## Rb3K2AgBiSb (R3m)
r2SCAN+SOC results
effective mass of electrons: 0.16 mₑ

## InPt₂Y₂ (Immm)
r2SCAN+rVV10 results
density of states within about 0.2 eV of the Fermi energy: 0.517 states/eV per atom

## Y₄As₃S (Cmmm)
DFT-HSE06 results
formation enthalpy: -1.95 eV atom⁻¹

## HgZr₃ (Pm3̄n)
DFT-PBEsol results
mean atomic volume: 21.0 Å^3/atom
experimental value: volume = 21.48 Å³/atom (diffraction)

## HfZr₂Pb₃O₉ (P3m1)
M06-SX results
calculated E_gap: 4.47 eV

## Na4AuIBrCl (P2/m), -0.8% uniaxial strain along [001]
PBE0 results
calculated E_gap: 3.53 eV

## Ga₃GdO₆ (R3), under uniaxial strain of -2.4% in the [0001] direction
LDA+U results
highest spin moment of any atom: 6.861 μB

## Zr₃ScN₄ (Pm3̄m)
DFT (LDA) results
calculated E_gap: 0.00 eV